We ran r²SCAN on the Ir-In-Al compound Ir6InAl (P4/mmm) and found that its V/N is 15 Å³ per atom.
We ran HSE06 on Ca5Mg4Al (P4/mmm) and found that its V/N is 30 Å³ per atom.
We ran r²SCAN on the rubidium ytterbium bromide RbYbBr3 (Pm-3m) and found that its V/N is 35 Å³ per atom.
We ran MACE-MPA-0 (machine-learned potential) on the cadmium tin zinc oxide CdSnZn2O4 (P2/m) and found that its V/N is 13 Å³ per atom.
We ran r²SCAN on Ni (Fm-3m) and found that its V/N is 11 Å³ per atom. When Ni (Fm-3m) is measured, the volume is 10.94 Å³/atom (293 K, diffraction).
We ran r²SCAN on Ta4Nb3W (P4/mmm) (-0.8% uniaxial strain along [100]) and found that its V/N is 18 Å³ per atom.
We ran vdW-DF-cx on the indium tin antimonide InSnSb (F-43m) and found that its V/N is 31 Å³ per atom.
We ran MEAM (force field) on the Ti-Pt compound TiPt8 (I4/mmm) (-1% uniaxial strain parallel to [110]) and found that its V/N is 15 Å³ per atom. In experiments on unstrained TiPt8 (I4/mmm), the volume is 14.96 Å³/atom (diffraction).
We ran r²SCAN+D3(BJ) on C11H24Cl6Ga2Te2 (P-1) (remark: doubtful: the cell isn't fully relaxed) and found that its V/N is 13 Å³ per atom.
We ran r²SCAN on the lead cadmium tin selenide PbCd2SnSe4 (Pmmm) and found that its V/N is 26 Å³ per atom.
We ran LDA on 8H-carborundum and found that its V/N is 10 Å³ per atom. Experiment gives it a volume of 10.34 Å³/atom (8-layer polytype, diffraction).
We ran r²SCAN+rVV10 on the tantalum tin platinum selenide TaSn2PtSe8 (P3m1) and found that its V/N is 24 Å³ per atom.
We ran HSE06 on stannite-type CZSiS and found that its V/N is 18 Å³ per atom. In the lab, Cu2ZnSiS4 (Pmn21) shows a volume of 18.26 Å³/atom (296 K, diffraction).
When Ag2Al (Cmcm) is calculated with r²SCAN+SOC, the V/N is 16 Å³ per atom.
When CH3Cl (P2_1/c) is calculated with rVV10, the V/N is 12 Å³ per atom.
We ran PET-OMat-S (machine-learned potential) on the Zr-Ru-Pt compound Zr3Ru2Pt (P4/mmm) (ε_biax = +3% in the (001) plane) and found that its V/N is 18 Å³ per atom.
We ran PBEsol on ScPtCuSn (F-43m) and found that its V/N is 17 Å³ per atom.
When C5H6N2O5 (P-1) is calculated with PET-OMAD-S+D3(BJ) (machine-learned potential), the V/N is 9 Å³ per atom. Measurements on it find a volume of 9.51 Å³/atom (298 K, diffraction).
We ran PBEsol on the Lu-Ni-Ga compound LuNiGa5 (P4/mmm) and found that its V/N is 16 Å³ per atom.
We ran r²SCAN on MgZnPbTiO6 (R3) and found that its V/N is 11 Å³ per atom.
When the zirconium manganese silicide Zr2MnSi2 (C2/m) is calculated with PBEsol, the V/N is 16 Å³ per atom.
We ran LAK on KBaP (F-43m) and found that its V/N is 38 Å³ per atom.
We ran r²SCAN+rVV10 on ScGeSe3 (Cmc2_1) and found that its V/N is 24 Å³ per atom.
We ran rev-vdW-DF2 on Pt3SeS5 (R3) and found that its V/N is 19 Å³ per atom.
When the titanium oxide Ti3O (P-31c) is calculated with r²SCAN, the V/N is 14 Å³ per atom. As measured, it has a volume of 13.72 Å³/atom (diffraction).
When HfZr2Ru4Ge2Si2 (Immm) is calculated with HSEsol, the V/N is 15 Å³ per atom.
We ran PET-OMAD-S (machine-learned potential) on GaAl3BN5 (R3m) and found that its V/N is 10 Å³ per atom.
We ran BEEF-vdW on Nb4Ag (I4/m) and found that its V/N is 18 Å³ per atom.
When the cadmium mercury sulfide Cd2Hg5S7 (R3m) is calculated with PBEsol, the V/N is 25 Å³ per atom.
We ran r²SCAN on the hafnium indium carbide Hf4InC3 (P6_3/mmc) and found that its V/N is 15 Å³ per atom.
When the Sr-Zn-Ga compound Sr4Zn3Ga (Pmm2) is calculated with r²SCAN+SOC, the V/N is 31 Å³ per atom.
When the indium silver cobalt antimonide In3Ag2Co2Sb3 (P3m1) (-3.6% uniaxial strain parallel to [1-100]) is calculated with PBEsol, the V/N is 21 Å³ per atom.